Within PBE, intermetallic PdCoNi (P-6m2) is found to have a DOS within ~0.2 eV of E_F of 1.300 states/eV per atom, a mean magnitude of the group velocity on the Fermi surface of 2.123 10⁵ m/s, a spin polarization P close to the Fermi level of -78.64 % and a maximum spin magnetic moment on a single atom of 1.949 μB.
Sn3CGe2 (I-4m2) (+1.5% biaxial strain in the (001) plane) was studied in PBEsol+D3, where its DOS within ~0.2 eV of E_F equals 0.190 states/eV per atom.
intermetallic TiFePt2Ni4 (Pmmm) (on the lattice of MnFePt2Ni4) was studied in PBEsol, where its DOS within ~0.2 eV of E_F equals 0.568 states/eV per atom, its spin polarization P close to the Fermi level equals -39.80 % and its maximum spin magnetic moment on a single atom equals 3.118 μB.
RbW2O6 (Fm-3m) (+3% biaxial strain in the (001) plane) was studied in PBEsol, where its DOS within ~0.2 eV of E_F equals 0.156 states/eV per atom, its E_strain equals 38.30 meV per atom and its average in-plane stress (tensile positive) equals 14.90 GPa.
A freestanding sheet of TiSSe was studied in r²SCAN, where its DOS within ~0.2 eV of E_F equals 0.200 states/eV per atom.
Within PBEsol, body-centered cubic Ru is found to have a DOS within ~0.2 eV of E_F of 1.879 states/eV per atom, a mean magnitude of the group velocity on the Fermi surface of 3.828 10⁵ m/s and an energy relative to fcc of 546.8 meV per atom.
Within optB86b-vdW, intermetallic Al4NbRu5 (P4/m) is found to have a DOS within ~0.2 eV of E_F of 0.558 states/eV per atom.
intermetallic Ti2Nb3Mo3 (Pmm2) was studied in r2SCAN+rVV10, where its DOS within ~0.2 eV of E_F equals 1.175 states/eV per atom.
ZrHfCN (R3m) (on the lattice of TiHfCN) was studied in PBEsol, where its DOS within ~0.2 eV of E_F equals 0.214 states/eV per atom and its mean magnitude of the group velocity on the Fermi surface equals 9.132 10⁵ m/s.
Ni2GeSi (P21/m) was studied in PW91, where its DOS within ~0.2 eV of E_F equals 0.325 states/eV per atom.
TiWO5 (titanium tungsten oxide) (Amm2) (-1.2% biaxial strain in the (001) plane) was studied in r²SCAN (remark: doubtful), where its DOS within ~0.2 eV of E_F equals 0.056 states/eV per atom.
Within r²SCAN, AuGaTe2 (P-3m1) (on the lattice of AuAlTe2) is found to have a DOS within ~0.2 eV of E_F of 0.420 states/eV per atom and a mean magnitude of the group velocity on the Fermi surface of 7.484 10⁵ m/s.
Mn6ZnGeC2 (P4/mmm) was studied in LAK, where its DOS within ~0.2 eV of E_F equals 0.578 states/eV per atom, its spin polarization P close to the Fermi level equals -4.43 % and its maximum spin magnetic moment on a single atom equals 3.115 μB.
Within PBEsol, ZrTiGeSi3 (C2) (-1% biaxial strain in the (001) plane) is found to have a DOS within ~0.2 eV of E_F of 0.356 states/eV per atom.
Mn (Fm-3m) (at 2 GPa) was studied in PBE (remark: doubtful), where its DOS within ~0.2 eV of E_F equals 1.472 states/eV per atom and its mean magnitude of the group velocity on the Fermi surface equals 4.012 10⁵ m/s.
Within WC, Pt6GeSi2 (P31m) (+2.25% biaxial strain in the (0001) plane, other dimensions held) is found to have a DOS within ~0.2 eV of E_F of 0.179 states/eV per atom.
IrNiGe2 (Pmn21) (-1% biaxial strain in the (001) plane) was studied in PBEsol, where its DOS within ~0.2 eV of E_F equals 0.182 states/eV per atom, its E_strain equals 2.635 meV per atom and its average in-plane stress (tensile positive) equals -2.853 GPa.
ZrGe2 (zirconium germanide) (Fddd) was studied in PBEsol, where its DOS within ~0.2 eV of E_F equals 0.333 states/eV per atom.
Sb2CuSn (Fm-3m) was studied in PBEsol (remark: doubtful), where its DOS within ~0.2 eV of E_F equals 0.458 states/eV per atom.
Within PBE, Na6ZnSb2 (sodium zinc antimonide) (C2/m) is found to have a DOS within ~0.2 eV of E_F of 0.273 states/eV per atom.
Within PBE, Cr2HfZrN4 (chromium hafnium zirconium nitride) (Cmmm) (-4.5% biaxial strain in the (001) plane) is found to have a DOS within ~0.2 eV of E_F of 0.338 states/eV per atom, a spin polarization P close to the Fermi level of 6.71 %, a maximum spin magnetic moment on a single atom of 2.556 μB, an E_strain of 77.77 meV per atom and an average in-plane stress (tensile positive) of -27.58 GPa.
Within PBEsol, Pt3Cd (Pm-3m) is found to have a DOS within ~0.2 eV of E_F of 0.971 states/eV per atom.
In the lab, FeO (Fm-3m) shows an ordered moment of 4.03 μB (for Fe, for the composition Fe₀.₉₉O, at 8 K, by neutron diffraction, on a powder). Within r²SCAN, B8 FeO (P63/mmc) is found to have a DOS within ~0.2 eV of E_F of 0.667 states/eV per atom, a mean magnitude of the group velocity on the Fermi surface of 2.054 10⁵ m/s and a maximum spin magnetic moment on a single atom of 3.518 μB.
Ti3Co3GeSi2 (P-62m) (-1% uniaxial strain along [1-100]) was studied in PBE, where its DOS within ~0.2 eV of E_F equals 0.755 states/eV per atom, its maximum spin magnetic moment on a single atom equals 0.000 μB, its E_strain equals 0.929 meV per atom and its uniaxial normal stress (compression negative) equals -2.202 GPa.
Within r²SCAN, Ti2SiN (R-3m) (+1.5% biaxial strain in the (11-20) plane) is found to have a DOS within ~0.2 eV of E_F of 0.640 states/eV per atom, a mean magnitude of the group velocity on the Fermi surface of 4.104 10⁵ m/s, an E_strain of 5.132 meV per atom and an average in-plane stress (tensile positive) of 4.489 GPa.
Within LDA, PtPb2 (I4/mcm) is found to have a DOS within ~0.2 eV of E_F of 0.481 states/eV per atom.
Within LDA, InAu2Sb3 (indium gold antimonide) (P3m1) (at 1.5 GPa) is found to have a DOS within ~0.2 eV of E_F of 0.509 states/eV per atom.
Within LAK, intermetallic BaAl4 (I4/mmm) is found to have a DOS within ~0.2 eV of E_F of 0.236 states/eV per atom.
D0a MoNi3 (+1.5% shear strain between [010] and [001]) was studied in RPBE, where its DOS within ~0.2 eV of E_F equals 0.864 states/eV per atom, its E_strain equals 0.820 meV per atom and its shear component of the stress tensor equals 1.428 GPa.
Within PBE, Hf3Ti2N5 (hafnium titanium nitride) (R-3m) is found to have a DOS within ~0.2 eV of E_F of 0.400 states/eV per atom.
Within PBEsol, intermetallic Pt2Zn3 (P63/mmc) (remark: doubtful) is found to have a DOS within ~0.2 eV of E_F of 0.343 states/eV per atom.
Bi2TiAlO6 (R3) was studied in PBEsol, where its DOS within ~0.2 eV of E_F equals 0.328 states/eV per atom.